Measurements on unstrained Pd2Si (P-62m) find a volume of 13.94 Å³/atom (diffraction). SevenNet-0 (machine-learned potential) predicts that dipalladium silicide (space group P-62m) (uniaxial strain ∥ [11-20]: +1.5%) (remark: doubtful: it relaxed to a cell whose proportions differ from the given one's by over 8%) has a volume of 15 Å³ per atom. DFT-PBEsol predicts that orthorhombic CaVO3 (space group Pnma) (remark: doubtful) has a volume of 10 Å³ per atom. DFT-PBEsol predicts that WMo10 intermetallic (space group C2/m) has a volume of 15 Å³ per atom. rVV10 gives AgCN (space group R3m) a volume of 18 Å³ per atom. hybrid DFT (HSE06) predicts that ScPtAgAl intermetallic (space group F-43m) has a volume of 17 Å³ per atom. DFT-PBEsol predicts that CoPt2Ni6 (space group C2/m) has a volume of 12 Å³ per atom. DFT (r2SCAN) predicts that scandium hafnium antimonide (ScHfSb) (space group P4/nmm) has a volume of 23 Å³ per atom. OFR2 predicts that BaCaSnBiO6 (space group F-43m) (pressure: 12 GPa) has a volume of 14 Å³ per atom. rVV10 gives C8H4As2 (space group P21/c) a volume of 15 Å³ per atom. MACE-MPA-0 (machine-learned potential) predicts that Ba3CaHf2O8 (space group P-3m1) has a volume of 19 Å³ per atom. hybrid DFT (HSE06) gives hafnium tungsten oxide (Hf7W6O30) (space group P3) a volume of 14 Å³ per atom. DFT (r2SCAN) gives silver nickel indium antimonide (AgNi2InSb) (space group P3m1) a volume of 17 Å³ per atom.